Crystal	Space group	observed	Method	Remark	Net moment [μB per atom]
KSrRh4B4	P4/mmm	-	PBEsol	-	0.00
ScPd2Be3	P6/mmm	-	r2SCAN	the magnetic order is undecided	0.06
YbPtGe	Pnma	saturation moment per atom = 0.1833 μB (single crystal, along b, magnetization at 2 K)	r2SCAN	-	0.00
Pb2GeS4	P21/c	-	r2SCAN+rVV10	-	0.00